{"formula": "SnZn₅Nd₂", "sg": "No. 63", "xc": "r2SCAN", "electron–phonon coupling constant λ": 0.42, "share of the total EPC constant due to the three lowest-frequency phonon branches [%]": 17, "superconducting critical temperature Tc in the absence of 4f moments [K]": 0.29, "anisotropic superconducting Tc neglecting 4f magnetic moments [K]": 0.31, "Tc (McMillan, no 4f moments) [K]": 0.34, "superconducting Tc^AD with 4f magnetism ignored [K]": 0.34}
{"formula": "Sr₂BN₂I", "sg": "No. 11", "case": "for T = 300 K", "xc": "r2SCAN", "a-axis lattice thermal conductivity of a single 100 nm grain [W/mK]": 0.81, "intragrain lattice thermal conductivity along b for a grain size of 100 nm [W/mK]": 2.5, "lattice contribution to the thermal conductivity along c within one grain of size 100 nm [W/mK]": 0.75}
{"formula": "ZnK₂Te₂", "sg": "No. 72", "case": "p-type transport", "xc": "HSE06+SOC", "largest ratio of power factor to scattering time at room temperature [×10¹⁰ W/(m K² s)]": 7.5, "largest ratio of power factor to scattering time at 600 K [×10¹⁰ W/(m K² s)]": 16, "largest ratio of power factor to scattering time at 900 K [×10¹⁰ W/(m K² s)]": 20}
{"formula": "Ag2SnTe2S", "sg": "Cmc21", "case": "at 300 K", "xc": "r²SCAN+rVV10", "median phonon MFP for thermal transport [nm]": 16, "median vg of heat-carrying phonons [km/s]": 1.2, "median τ of heat-carrying phonons [ps]": 12}
{"formula": "VCu₃Te₂S₂", "sg": "No. 35", "case": "for T = 300 K", "xc": "r2SCAN", "lattice contribution to the thermal conductivity [W/mK]": 8.0, "lattice thermal conductivity κl in the absence of isotopic disorder [W/mK]": 8.2, "κ_lat (grain size 100 nm) [W/mK]": 3.7, "lattice contribution to the thermal diffusivity [mm²/s]": 4.7, "isochoric volumetric heat capacity [MJ/(m³ K)]": 1.69, "heat-capacity-weighted anharmonic phonon linewidth as a percentage of frequency": 1.6}
{"formula": "CaSrSb", "sg": "No. 139", "xc": "r²SCAN+SOC", "remark": "The undoped crystal's own electrons and holes change the coefficient by 10 μV/K or more up to 10¹⁸ per cm³ at 300 K, up to 10²⁰ at 600 K and up to 10²¹ at 900 K, and the second set's often at heavier doping and lower temperature too. Those values, of which some even have their sign reversed, hang on the gap, and on giving electrons and holes the same relaxation time. r2SCAN usually makes a gap too narrow. HSE06 gives these bands a gap of 0.59 eV", "relaxation-time-normalized electrical conductivity of the undoped crystal at room temperature [×10¹⁸ per Ω m s]": 0.013, "relaxation-time-normalized electrical conductivity of the undoped crystal at 600 K [×10¹⁸ per Ω m s]": 0.72, "relaxation-time-normalized electrical conductivity of the undoped crystal at 900 K [×10¹⁸ per Ω m s]": 3.2}
{"formula": "orthorhombic Nb₂BaO₆", "sg": "No. 20", "xc": "r2SCAN", "remark": "signs depend on the cell's orientation", "ionic contribution to the electro-optic coefficient r63 [pm/V]": -12.2, "ionic contribution to the electro-optic coefficient r52 [pm/V]": -2.16, "ionic contribution to the electro-optic coefficient r41 [pm/V]": 0.05}
{"formula": "laurionite-type SrOHI", "case": "p-type transport", "xc": "HSE06+SOC", "thermopower at 900 K for a doping level of 1e+18 cm⁻³ [μV K⁻¹]": 775, "thermopower at 900 K for a doping level of 1e+19 cm⁻³ [μV K⁻¹]": 576, "thermopower at 900 K for a doping level of 1e+20 cm⁻³ [μV K⁻¹]": 378, "thermopower at 900 K for a doping level of 1e+21 cm⁻³ [μV K⁻¹]": 184}
{"formula": "AgKCO₃", "sg": "No. 73", "xc": "r2SCAN", "avg. on-site spring constant k of K [N/m]": 47, "avg. on-site spring constant k of Ag [N/m]": 131, "avg. on-site spring constant k of C [N/m]": 857, "avg. on-site spring constant k of O [N/m]": 382}
{"formula": "Cu₂Sr₂TeSF₂", "sg": "No. 99", "xc": "r2SCAN", "electron polaron coupling constant α": 1.39, "Eb (electron polaron) [meV]": 44, "polaron mass for electrons [m₀]": 0.48, "mean longitudinal optical phonon energy [meV]": 31}
{"formula": "ZnPdTeO6", "sg": "P-31c", "xc": "r2SCAN", "one-dimensional r.m.s. amplitude of vibration of zinc atoms at 298 K [Å]": 0.085, "one-dimensional r.m.s. amplitude of vibration of palladium atoms at 298 K [Å]": 0.056, "one-dimensional r.m.s. amplitude of vibration of tellurium atoms at 298 K [Å]": 0.057, "one-dimensional r.m.s. amplitude of vibration of oxygen atoms at 298 K [Å]": 0.075}
{"formula": "beta-CaSiO₃", "sg": "No. 2", "xc": "r2SCAN", "phonon-induced slope of Eg(T) at room temperature without thermal expansion [meV/K]": -0.97, "electron-phonon zero-point renormalization of the band gap (fixed lattice) [meV]": -720, "electron-phonon renormalization of the band gap at room temperature (fixed lattice) [meV]": -881}
{"formula": "AuSrSi₃", "sg": "No. 107", "xc": "r2SCAN", "electron–phonon coupling constant λ": 0.50, "share of the total EPC constant due to the three lowest-frequency phonon branches [%]": 23, "Tc [K]": 1.3, "Tc (anisotropic) [K]": 1.4, "McMillan superconducting critical temperature [K]": 1.6, "Allen-Dynes superconducting critical temperature [K]": 1.6, "measured": "superconducting temperature = 1.54 K (by magnetisation and transport measurements, on a polycrystal)"}
{"formula": "MnBi₃O₇", "sg": "No. 6", "xc": "r²SCAN+U and HSE06", "largest thickness-shear coupling k² [%]": 4.3, "maximum e31,f of a clamped film [C m⁻²]": 1.02, "maximum thin-film energy harvesting figure of merit [GPa]": 4.2}
{"formula": "AlRuFeV", "sg": "No. 216", "case": "conduction electrons", "xc": "r²SCAN+SOC", "remark": "The undoped crystal's own electrons and holes change the coefficient by 10 μV/K or more up to 10²⁰ per cm³ at 300 K, up to 10²⁰ at 600 K and up to 10²¹ at 900 K, and the second set's often at heavier doping and lower temperature too. Those values hang on the overlap, and on giving electrons and holes the same relaxation time. HSE06 gives these bands a gap of 0.71 eV", "thermopower at 900 K for a doping level of 1e+18 cm⁻³ [μV K⁻¹]": -6, "thermopower at 900 K for a doping level of 1e+19 cm⁻³ [μV K⁻¹]": -8, "thermopower at 900 K for a doping level of 1e+20 cm⁻³ [μV K⁻¹]": -19, "thermopower at 900 K for a doping level of 1e+21 cm⁻³ [μV K⁻¹]": -69}
{"formula": "Ca₃Sb₂", "sg": "No. 164", "xc": "HSE06", "high-frequency dielectric constant": 7.70, "index of refraction": 2.78, "birefringence magnitude": 0.115, "below-gap reflectance": 0.221, "αel [Å³ per formula unit]": 27.5}